Relaxed structures from a DFT study of InGaZnO4 (R3m) with Sb on 6.25% of the Zn sites (7.7×10²⁰ cm⁻³); crystal with Ga and Zn in separate layers, periodic array of neutral dopants, at the undoped r2SCAN lattice

They can include metastable forms, forms that only their symmetry keeps from distorting, and reference structures, such as a clean host or a free molecule. Many lattices were held, and may come from another functional.

A doped cell (16 Ga, 16 In, 64 O, 1 Sb and 15 Zn atoms), relaxed in r2SCAN on the undoped crystal's lattice:
112
Lattice="-6.6213 3.8228 8.5883 6.6213 3.8228 8.5883 0 7.6456 -8.5883" pbc="T T T"
O 0.01 7.66 -6.085
O 1.7 6.724 -4.161
O 0.016 3.829 -4.12
O -1.647 6.711 -4.127
O -3.331 9.547 -4.086
O 0.037 9.603 -4.116
O 3.308 9.577 -4.122
In 0.029 7.7 -3.141
O 0.091 5.809 -2.118
O -1.625 8.585 -1.992
O 1.671 8.598 -1.997
Zn 0.002 0.013 -0.009
Sb -0.113 5.583 -0.034
Zn -1.681 8.613 -0.033
Zn 1.711 8.613 -0.047
Zn 3.302 11.435 -0.011
Zn 0.01 11.465 0.009
O -0.015 1.943 0.544
O 1.732 4.822 0.534
O -3.309 7.626 0.545
O 0.042 7.571 0.49
O -4.959 10.521 0.536
O -1.643 10.494 0.544
O 3.339 7.659 0.55
O 1.652 10.483 0.553
O 4.975 10.514 0.552
O -2.058 4.579 0.729
O -0.058 5.674 2.363
O -1.619 8.575 2.44
Ga 0.004 1.922 2.519
O 1.662 2.892 2.461
O 3.297 5.735 2.514
Ga -3.305 7.649 2.518
Ga 3.309 7.645 2.517
O -4.954 8.61 2.51
O 1.628 8.566 2.473
O 4.964 8.604 2.535
Ga -4.945 10.529 2.492
Ga -1.637 10.506 2.516
Ga 1.651 10.49 2.528
Ga 4.969 10.517 2.512
O 3.3 11.439 2.521
O -3.28 11.479 2.477
O 0.013 11.466 2.5
O -1.668 2.798 2.602
Ga -1.785 4.709 2.619
Ga 1.668 4.776 2.593
O -3.383 5.767 2.627
Ga -0.001 7.615 2.581
O -4.99 4.768 4.51
O -1.642 4.788 4.514
O 1.623 4.806 4.5
O 4.952 4.792 4.492
O 0.006 7.593 4.491
O 3.291 7.643 4.468
O -3.256 7.668 4.472
O -1.638 10.492 4.459
O 1.657 10.482 4.479
O 0.002 13.379 4.48
In -4.913 8.614 5.443
In 4.966 8.609 5.455
In -3.289 11.481 5.522
In 0.008 11.467 5.535
In 3.313 11.466 5.549
In -1.658 2.859 5.557
In 1.669 2.879 5.576
In -3.322 5.743 5.551
In -0.004 5.73 5.649
In 3.312 5.746 5.568
In -1.638 8.603 5.572
In 1.661 8.594 5.569
O -3.304 3.83 6.612
O 0.001 3.808 6.632
O 3.316 3.831 6.612
O -4.964 6.738 6.598
O -1.669 6.699 6.632
O 1.672 6.7 6.644
O 4.974 6.736 6.603
O -3.307 9.575 6.586
O 0.008 9.557 6.609
O 3.348 9.552 6.598
O -1.649 12.424 6.594
O 1.656 12.408 6.613
Zn -3.226 9.603 8.534
Zn -3.289 3.827 8.576
Zn 4.894 6.611 8.563
Zn -4.946 6.652 8.558
Zn -1.648 6.696 8.598
Zn 1.657 6.694 8.621
Zn -0.027 9.573 8.575
Zn 3.181 9.557 8.552
Zn -1.632 12.441 8.555
Zn 1.655 12.43 8.573
O -3.308 5.739 9.137
O -0.005 5.727 9.145
O 0.002 11.48 9.142
O 3.275 5.672 9.16
O -1.659 8.607 9.151
O 1.579 8.604 9.165
Ga -3.299 5.742 11.11
Ga 0.004 5.735 11.118
Ga 3.292 5.701 11.132
O -1.648 6.701 11.094
O 1.658 6.694 11.096
Ga -1.662 8.608 11.127
Ga 1.617 8.606 11.137
O -0.025 9.572 11.12
Ga 0.003 11.476 11.103
In -1.649 6.697 14.133
In -0.002 9.568 14.149
In 1.649 6.688 14.165
O -0.01 7.657 15.209
